{"formula": "Mn5MoSi2", "sg": "P-4m2", "xc": "r2SCAN", "remark": "doubtful", "density of electronic states g(E) within roughly 0.2 eV on either side of the Fermi level [states/eV per atom]": 0.765, "DOS spin polarization near E_F [%]": 27.79, "largest local spin magnetic moment μ_spin [μB]": 2.153}
{"formula": "H₄Pb₂CuO₄I₂", "sg": "P4mm", "xc": "PBEsol+SOC", "magnetic moment per atom [μB per atom]": 0.08}
{"formula": "HfTa₂Ge₂", "sg": "P4/mbm", "case": "-1% strain applied along the [110] axis", "xc": "PET-OMat-S (machine-learned potential)", "total energy per atom referenced to zero strain [meV/atom]": 1.307, "uniaxial stress (tension positive) [GPa]": -2.325}
{"formula": "K₂CdCl₂Br₂", "sg": "I4/mmm", "xc": "vdW-DF-cx", "volume per atom [Å³/atom]": 31.6}
{"formula": "Ti3Zr3VBi2", "sg": "P-62m", "xc": "r2SCAN", "ΔE_f [eV per atom]": -0.28}
{"formula": "Hg₃Cd₅S₇Se", "sg": "P3m1", "xc": "HSE06", "crystal density [g/cm^3]": 5.820, "mean NN distance [Å]": 2.564, "cell parameter a [Å]": 4.200, "unit-cell edge length c [Å]": 27.41, "mean distance between the cadmium site and the 4 closest atoms [Å]": 2.573}
{"formula": "cubic BaFeO₃", "case": "-2.4% strain applied along the [111] axis", "xc": "PET-OMat-S (machine-learned potential)", "total energy per atom referenced to zero strain [meV/atom]": 5.364, "uniaxial stress (tension positive) [GPa]": -5.580}
{"formula": "Mg₂AlBiO₆", "sg": "R3", "case": "(0001) plane strained biaxially by +0.8%", "xc": "PBEsol", "total energy per atom referenced to zero strain [meV/atom]": 1.277, "average in-plane stress (tensile positive) [GPa]": 2.678}
{"formula": "TaCu₂", "sg": "Fd-3m", "xc": "WC", "calculated bandgap energy [eV]": 0.00}
{"formula": "CaCoF₅", "sg": "Immm", "xc": "SevenNet-0 (machine-learned potential)", "θ_D from the mean sound velocity [K]": 381.0}
{"formula": "HfSeS₄", "sg": "P2/m", "xc": "rev-vdW-DF2", "B_0 [GPa]": 37}
{"formula": "RhPd₃", "sg": "Pmmm", "xc": "vdW-DF-cx", "remark": "doubtful: it includes the strain energy of another functional's geometry", "E − E(Pmmn) [meV/atom]": -54.71}
{"formula": "L12 Fe₃Al", "xc": "PBEsol", "crystal density [g/cm^3]": 6.921, "mean NN distance [Å]": 2.546, "cell parameter a [Å]": 3.600, "mean distance between the iron site and the 12 closest atoms [Å]": 2.546, "experiment": "Fe3Al (Fm-3m): density = 6.72 g/cm³"}
{"formula": "Hg₃GeO₄", "sg": "P1", "xc": "TASK", "calculated bandgap energy [eV]": 2.65}
{"formula": "MoAu", "sg": "Pm-3m", "xc": "SevenNet-l3i5 (machine-learned potential)", "volume per atom [Å³/atom]": 17.2}
{"formula": "Ru₁₂Al₂Ge", "sg": "I4/m", "xc": "r2SCAN", "volume per atom [Å³/atom]": 13.7}
{"formula": "1T-HfSe2", "sg": "P-3m1", "case": "+3% uniaxial strain along [0001]", "xc": "vdW-DF2", "calculated bandgap energy [eV]": 0.77, "experiment": "unstrained HfSe2 (P-3m1): band gap = 1.1 eV"}
{"formula": "SrBi₂TiO₆", "sg": "R3", "case": "at 6 GPa", "xc": "SG4", "remark": "doubtful", "effective mass of electrons [m_e]": 1.48}
{"formula": "TiAlCo2", "sg": "P4/mmm", "xc": "r2SCAN", "ΔE_f [eV per atom]": -0.55, "experiment": "TiAlCo2 (Fm-3m): formation enthalpy = -220 kJ/mol (powder, 298 K, high-temperature direct synthesis calorimetry)"}
{"formula": "TaTiCo₃Cu", "sg": "R3m", "xc": "PET-OMat-S (machine-learned potential)", "ΔE_f [eV per atom]": -0.17}
{"formula": "RbAlBiH", "sg": "R3m", "xc": "HSE06", "calculated bandgap energy [eV]": 1.27}
{"formula": "NaIn₃P₂Te₂", "sg": "P-4m2", "case": "constrained to the AgIn₃P₂Te₂ lattice", "xc": "SevenNet-l3i5 (machine-learned potential)", "B_0 [GPa]": 46}
{"formula": "La2AlSi", "sg": "Amm2", "xc": "LDA", "density of electronic states g(E) within roughly 0.2 eV on either side of the Fermi level [states/eV per atom]": 0.813}
{"formula": "Pb₃Si", "sg": "Pmma", "xc": "PBEsol", "ΔE_f [eV per atom]": 0.41}
{"formula": "Ca₃SeO₆", "sg": "R-3", "xc": "WC", "volume per atom [Å³/atom]": 12.4}
{"formula": "MgRuIn", "sg": "Amm2", "case": "(001) plane strained biaxially by -3.6%", "xc": "r2SCAN+D3(BJ)", "volume per atom [Å³/atom]": 16.0}
{"formula": "Hf₂InGe", "sg": "P4/mmm", "xc": "PET-OMat-S (machine-learned potential)", "C11 [GPa]": 169.2, "C12 [GPa]": 56.97, "C13 [GPa]": 70.79, "C33 [GPa]": 142.8, "C44 [GPa]": 41.98}
{"formula": "VPt₂Se₃Te₃", "sg": "P3m1", "xc": "v2-sregTM", "density of electronic states g(E) within roughly 0.2 eV on either side of the Fermi level [states/eV per atom]": 0.429, "DOS spin polarization near E_F [%]": 60.72, "largest local spin magnetic moment μ_spin [μB]": 1.762}
{"formula": "Hf₇Mn₂", "sg": "C2/m", "xc": "TM", "remark": "doubtful: it includes the strain energy of another functional's geometry", "ΔE_f [eV per atom]": -0.06}
{"formula": "Mn2FePtNi8", "sg": "Cm", "case": "-0.8% biaxial strain in the (100) plane", "xc": "PBEsol+DMFT", "largest persistent d-electron local moment in the paramagnet [μB]": 3.449, "instantaneous d-shell moment (maximum over sites) [μB]": 3.628}
{"formula": "Si₂H₈NO₂P", "sg": "P2₁/c", "xc": "r2SCAN+D3(BJ)-ATM", "calculated bandgap energy [eV]": 3.43}
{"formula": "NbAg₂", "sg": "P6/mmm", "xc": "SCAN", "calculated bandgap energy [eV]": 0.00}